compound	symmetry	system	functional	bulk modulus [GPa]	experimental value
MoRu2IrO8	Pmmm	-	SevenNet-0 (machine-learned potential)	254	-
GaNbO4	P21/c	-	MACE-MPA-0 (machine-learned potential)	213	-
CuGa4	Im-3m	-	PET-OMat-S (machine-learned potential)	60	-
ordered AlP0.5As0.5	P3m1	-	GFN1-xTB (tight binding)	69	-
CsAlO2	Fd-3m	-	LDA	106	-
InGaB2N4	Pm	-	MACE-MPA-0 (machine-learned potential)	138	-
Li2TaPO6	P4/m	-	PET-OMat-S (machine-learned potential)	181	-
2H-GaSb	-	-	PET-MAD-S 1.6+D3(BJ) (machine-learned potential)	52	GaSb (4-coordinated, F-43m): bulk modulus 56.1 GPa
MoCo2	Fd-3m	-	SevenNet-0 (machine-learned potential)	266	-
HfW2N3	P2/m	-	PET-OMat-S (machine-learned potential)	276	-
fcc Ti	-	-	MEAM (force field)	109	Ti (hcp, P63/mmc): bulk modulus 107 GPa (polycrystal)
Ba10InAl10Sn	Pmm2	-	MACE-MPA-0 (machine-learned potential)	30	-
ZrNb4CrN6	P3m1	-	PET-OMat-S (machine-learned potential)	261	-
CdInAlO4	R3m	-	SevenNet-l3i5 (machine-learned potential)	151	-
TiN	Fm-3m	lattice parameters set to HfN values	LDA	119	unstrained TiN (Fm-3m): bulk modulus 282 GPa (powder, radial X-ray diffraction in a diamond-anvil cell at 54.7 degrees)
CrFeNi2P2	P-62m	-	PET-OMat-S (machine-learned potential)	179	-
Ca3Ag3PBi2	P-6	-	PET-OMat-S (machine-learned potential)	49	-
YScInN3	Imm2	-	LDA	194	-
LuScTi2O7	C2/c	-	SevenNet-l3i5 (machine-learned potential)	132	-
wurtzite InAs	P63mc	-	AM05	53	InAs (F-43m): bulk modulus 58 GPa
ScTaO4	Cmmm	-	SevenNet-0 (machine-learned potential)	178	-
Li3In	Fm-3m	-	MACE-MPA-0 (machine-learned potential)	23	-
tetragonal GeO2	-	-	CHGNet 0.3.0 (machine-learned potential)	185	bulk modulus 259 GPa (single crystal, ultrasonics)
c-BN	-	-	r2SCAN+rVV10	394	bulk modulus 400 GPa (zinc blende, 300 K, adiabatic, derived from elastic constants)
GeSSe	P-3m1	-	PBE+D3(BJ)	40	-
NbTaC2	P4/mmm	on the lattice of ZrTaC2	PET-OMAD-S (machine-learned potential)	229	-
Sn2Si4CGe5	Cm	-	PET-MAD-S 1.6 (machine-learned potential)	76	-
Zn2HfSnO6	R3	-	SevenNet-l3i5 (machine-learned potential)	163	-
Ti2RuNiSi2	R-3m	-	PET-OMat-S (machine-learned potential)	143	-
KBa4Bi3O	I4/mcm	lattice parameters set to KBa4Sb3O values	r2SCAN+D3(BJ)-ATM	33	-
NaZnHBr2	Pmmm	at 5 GPa	GGA-PBE	55	-
ordered ZnSe0.4Te0.6	I-4m2	-	PET-OMAD-S+D3(BJ) (machine-learned potential)	58	-